First-principles data

## antifluorite K2Se in Fm-3m, cubic, at 1 GPa
PBE0@PBE results
calculated min. direct gap: 4.088 eV

## β-CSi, at 10 GPa
AM05 results
remark: without LO-TO splitting
highest Γ-point phonon frequency: 827 cm⁻¹
experiment: CSi (3C (zinc blende), F-43m) at ambient pressure: highest zone-centre phonon = 797.5 cm⁻¹ (292 K, FTIR reflectance)

## cubic perovskite CaCsF3 in Pm-3m, cubic
GW (G0W0@PBE) results
calculated Eg: 10.42 eV

## zinc-blende GaAs in F-43m, +3% biaxial strain in the (111) plane
DFT (PBEsol) results
V/N: 24.1 Å³/atom
experiment: unstrained GaAs (F-43m): volume = 22.59 Å³/atom (diffraction)

## B2 AlCo, -0.5% biaxial strain in the (001) plane
EAM (force field) results
E_strain: 0.075 meV per atom
avg. in-plane stress (+ = tension): -0.157 GPa

## Mg2O4Si in Fd-3m, cubic, +0.8% biaxial strain in the (001) plane
DFT (PBEsol) results
min. optical phonon freq. at Γ (imag. as negative): 191.6 cm⁻¹
mean phonon thermal conductivity κph at a temperature of 300 K: 27.79 W m-1 K-1
phonon thermal conductivity perpendicular to the c-axis at 300 K: 27.17 W m-1 K-1
lattice thermal conductivity κL along c at 300 K: 29.02 W m-1 K-1
lattice thermal conductivity (κxx + κyy + κzz)/3 at 300 K with one isotope per element: 28.54 W m-1 K-1
experiment: unstrained Mg2O4Si (forsterite, Pnma): thermal conductivity = 5.06 W/(m K) (293 K), thermal conductivity = 5.12 W/(m K), thermal conductivity = 3 W/(m K) (ceramic, approximate typical value)

## AsBGaSb in R3m, rhombohedral, +0.8% biaxial strain in the (0001) plane
DFT (r2SCAN) results
strain component in the direction normal to (0001): -0.253 %

## HgS in P63mc, hexagonal
PET-OMAD-S (machine-learned potential) results
V/N: 25.3 Å³/atom
experiment: HgS (F-43m): volume = 25.05 Å³/atom (diffraction)